Formula; Space group; Case; Method; Remark; Result; experiment
TiCuGe; P4/nmm; -; DFT-r2SCAN; -; net spin moment 0.00 Bohr magnetons per atom; -
CsHO; Cmc2_1; -; derived from HSE06, and from the study of self-trapping (r2SCAN, with the carrier's self-interaction removed), with any spin-orbit correction; -; calculated energy gap, corrected for any spin-orbit coupling, minus the depth of the self-trapped hole (STH) state measured from the VBM 2.29 eV; -
Ta7In2C6; P-3m1; -; DFT-r2SCAN; -; bulk elastic modulus 224 GPa; -
Al3CoSc2; P6_3/mmc; (10-10) face; DFT-r2SCAN; -; surface energy 1.52 J/m^2; -
O6Sb2Zn; P4_2/mnm; -; DFT-r2SCAN; -; bulk elastic modulus 196 GPa; -
In2N; P-3m1; -; r2SCAN+rVV10; -; formation enthalpy 0.09 eV atom⁻¹; -
BaCu2O2; I41/amd; (100) surface; DFT-r2SCAN; may be polar; surface energy 0.86 J/m^2; -
Cr8O24Y7; Pm; -; DFT-r2SCAN; -; cell volume per atom 10.9 Å^3/atom; -
Ta32Se5S8; C2/m; -; r2SCAN+rVV10; -; "ωp,min over all directions 1.70 eV; highest Drude plasma frequency along any direction 2.93 eV; a-axis plasma energy ħω_p 1.71 eV; plasma energy along the b direction 2.93 eV; ωp,c 1.98 eV; root-mean-square band velocity at EF 2.84 10⁵ m/s"; -
CaMg3NO4Sc; R3m; -; DFT-r2SCAN; -; net spin moment 0.00 Bohr magnetons per atom; -
BiCuK2; Cmcm; -; DFT-r2SCAN; -; formation enthalpy -0.31 eV atom⁻¹; -
CsIr2Si2; I4/mmm; (0 0 1) face; r2SCAN+rVV10; -; work function Φ 1.15 eV; -
Be3Se4Zn; P-43m; -; r2SCANh; -; formation enthalpy -0.93 eV atom⁻¹; -
Pd5Pb3; Cmcm; -; DFT-r2SCAN; -; formation enthalpy -0.26 eV atom⁻¹; -
Mn3(AsO4)2; P21/c; -; r2SCAN+U; -; cell volume per atom 13.2 Å^3/atom; volume 13.09 Å³/atom (296 K, diffraction)
BeSe2Zn; Pmn2_1; -; DFT-r2SCAN; -; formation enthalpy -0.87 eV atom⁻¹; -
Ca7O10Sc2; P-1; -; DFT-r2SCAN; -; formation enthalpy -3.35 eV atom⁻¹; -
brannerite-type MgO6V2; C2/m; (0 0 1) face; r2SCAN+U+rVV10; -; ionisation energy 7.35 eV; -
Ga20O48SbY11; C2; -; r2SCANh; -; cell volume per atom 11.5 Å^3/atom; -
Re5W3Zr4; R-3m; (10-17) face; DFT-PBEsol; -; surface energy 3.15 J/m^2; -
Ba21MoO42W6; R-3; -; r2SCANh; -; formation enthalpy -2.88 eV atom⁻¹; -
Al5Mo7N14; Cmcm; (112) surface; DFT-r2SCAN; -; surface energy 2.50 J/m^2; -
Al12Ba8O25; P-43m; -; DFT-HSE06; -; calculated VBM–CBM gap 1.17 eV; -
Al2CaO4; P2_1/m; hydrogen in an interstitial position; the study of a defect (r2SCAN, against HSE06's band edges); -; defect formation energy (DFE) with EF at the center of the band gap, under defect-favoring growth conditions 1.92 eV; -
HgK2Se; Fm-3m; neutral missing selenium atom; r2SCAN+rVV10; -; net moment change per monovacancy (ΔM_vac) 0.00 Bohr magnetons; -
Ni8SnTiZn6; C2/m; -; a learned potential, on a structure that the potential relaxed and DFT didn't; -; "volume of the MLFF-optimized structure without DFT optimization 12.43 Å^3/atom; MLIP formation energy (MLIP-relaxed structure, no DFT relaxation) -0.279 eV atom⁻¹; energy relative to competing phases from a machine-learning potential, on a geometry optimized with the potential but not with DFT 60 meV atom⁻¹"; -
As42MoOsRe16; Cm; -; r2SCAN+rVV10; -; cell volume per atom 16.9 Å^3/atom; -
Ni24OsSi7; Pm-3m; -; DFT-r2SCAN; -; "ρ 8.83 g/cm³; signed distance to the hull of all other phases (positive above) 44 meV atom⁻¹; E_coh 5.10 eV atom⁻¹; density of states at the Fermi level 0.52 per eV per atom"; -
Be3N4W; I-42m; (1 1 0) face; DFT-r2SCAN; -; surface energy 1.41 J/m^2; -
Al3CsLiSbTe4; Pmm2; -; DFT-HSE06; -; "calculated min. direct gap 1.82 eV; bandgap calculated with spin–orbit coupling (SOC) 1.67 eV"; -
MgSc2O4; R3m; -; DFT-r2SCAN; -; "EST (hole) 0.77 eV; STH level depth 2.08 eV"; -
Ga7Ir3Ta20; Pm; -; DFT-r2SCAN; -; net spin moment 0.00 Bohr magnetons per atom; -